DFT results

PBEsol predicts that hexagonal Mg3N2 (P63/mmc) (-2.25% (0001) biaxial strain, out-of-plane dimension fixed) (remark: without LO-TO splitting) has a maximum zone-center phonon frequency (no LO-TO splitting) of 693 1/cm. AM05 gives trigonal In4Al2AsSb5 (P3m1) (ε_biax = +2% in the (0001) plane) a calculated bandgap of 0.00 eV. PET-OMat-S (machine-learned potential) gives cubic CsRb2As (Fm-3m) a lowest ω_opt(Γ) (< 0 if imaginary) of 44.46 1/cm. WC gives cubic Hf3InB (Pm-3m) a calculated bandgap of 0.00 eV. PET-OMat-S (machine-learned potential) gives tetragonal ScPtZn (I4mm) an elastic tensor component C44 of 44.96 GPa and a νH of 0.332. GFN1-xTB (tight binding) gives trigonal PtTiNb2S8 (P3m1) (ε_biax = +2.4% in the (0001) plane) (remark: doubtful: it relaxed to a cell whose proportions differ from the given one's by over 8%) a mean density of states in a window of roughly ±0.4 eV centred on EF of 1.100 states/eV per atom, an energy relative to the unstrained structure of 5.887 meV/atom and a direction-averaged in-plane stress σip (positive for tension) of 2.204 GPa. optB86b-vdW gives tetragonal Sc4TiNbIn6 (I4/mmm) (remark: doubtful: it includes the strain energy of another functional's geometry) an enthalpy of formation of -0.32 eV atom⁻¹. PBEsol gives cubic LiYAuAl (F-43m) an average volume per atom of 18.0 Å3/atom. HSEsol gives BaCdPt2Al (I-4m2) an average volume per atom of 21.8 Å3/atom. SevenNet-l3i5 (machine-learned potential) gives L12 CrNi3 a lowest ω_opt(Γ) (< 0 if imaginary) of 167.3 1/cm. PBEsol predicts that trigonal CsLaMo2O8 (P-3m1) has an average volume per atom of 22.5 Å3/atom. HSE06 gives Li2CaMgBr4Cl2 (P1) (+2% uniaxial strain along [010]) a calculated bandgap of 5.78 eV. r2SCAN predicts that tetragonal CdZnGe2Bi4 (I-4) has a mean density of states in a window of roughly ±0.2 eV centred on EF of 0.082 states/eV per atom. HSE06+D3(BJ) predicts that orthorhombic NbReMo2Se8 (Pmm2) has an enthalpy of formation of -0.69 eV atom⁻¹. HSE06 predicts that tetragonal LaScZn2 (P4/mmm) has an enthalpy of formation of -0.33 eV atom⁻¹. SCAN predicts that hexagonal Cs2Ag2SeTe (P-6m2) (using the Rb2Ag2SeTe cell parameters) has a calculated bandgap of 0.44 eV. MACE-MPA-0 (machine-learned potential) gives trigonal Ag2Al3 (P-3m1) an average volume per atom of 18.4 Å3/atom. PBEsol predicts that cubic AuZnGe (F-43m) has a mean density of states in a window of roughly ±0.2 eV centred on EF of 0.285 states/eV per atom, an avg. Fermi velocity vF of 10.64 10⁵ m/s, a G_Hill of 14.56 GPa, a Young's modulus (Voigt–Reuss–Hill average) of 41.65 GPa, an elastic tensor component C11 of 110.1 GPa and an elastic tensor component C12 of 94.26 GPa. PET-MAD-S 1.6 (machine-learned potential) predicts that orthorhombic CdZn3Te2S2 (Amm2) has a G_Hill of 23.55 GPa, a Young's modulus (Voigt–Reuss–Hill average) of 61.72 GPa, a maximum phonon frequency at Γ (simulation cell) of 277.7 1/cm, a ΔH_mix relative to CdZn3S4 (Amm2) and CdZn3Te4 (Amm2) of 54.26 meV/atom, a νH of 0.311 and an isotropic aggregate VP of 4.079 km/s. r2SCAN predicts that MnInAl2 (I4/mmm) has a lowest ω_opt(Γ) (< 0 if imaginary) of 114.6 1/cm. LDA predicts that orthorhombic Ru2CdAl3 (Cmmm) has an average volume per atom of 14.1 Å3/atom. r2SCAN predicts that cubic ScMnCo4 (F-43m) has a mean density of states in a window of roughly ±0.4 eV centred on EF of 0.801 states/eV per atom, a spin polarization near the Fermi level of -63.94 %, a maximum phonon frequency at Γ (simulation cell) of 364.4 1/cm and a highest spin magnetic moment among all atomic sites of 3.866 Bohr magnetons. DD-r2SCANH predicts that orthorhombic Sc2O3 (Pbcn) has a calculated bandgap of 6.23 eV. Measurements on Sc2O3 (cubic, Ia-3) find a band gap of 6.0 eV. PBEsol+SOC gives hexagonal Fe3Ni3Sb2As (P-6) (remark: not the ground state) a magnetization M of 0.81 μ_B/atom. HSE06+D3(BJ) predicts that hexagonal WV3S8 (P-6m2) (using the WMo3S8 cell parameters) has a highest spin magnetic moment among all atomic sites of 1.024 Bohr magnetons. r2SCAN predicts that orthorhombic ZrTaNiSi3 (Amm2) has an average volume per atom of 15.5 Å3/atom. PBEsol predicts that tetragonal BaCo2SbAs (I4mm) has an incompressibility of 74 GPa. r2SCAN gives tetragonal CdHgZn2Se4 (P-42m) (applied [110]–[001] shear of +4.5%) an energy relative to the unstrained structure of 4.624 meV/atom and a shear component of the stress tensor of 1.279 GPa. SCAN predicts that trigonal CV2 (P-3m1) has an average volume per atom of 10.7 Å3/atom. Experiment gives CV2 (Pbcn) a volume of 10.99 Å³/atom (diffraction). PBEsol predicts that rhombohedral AuIn2 (R-3m) (remark: without LO-TO splitting) has a maximum zone-center phonon frequency (no LO-TO splitting) of 132 1/cm. HSE06 gives rhombohedral Sr2NiAl (R3m) a mean density of states in a window of roughly ±0.2 eV centred on EF of 0.697 states/eV per atom and an avg. Fermi velocity vF of 4.623 10⁵ m/s. SevenNet-l3i5 (machine-learned potential) predicts that tetragonal Y2Sc4In2PN (I4/mmm) has an enthalpy of formation of -0.95 eV atom⁻¹.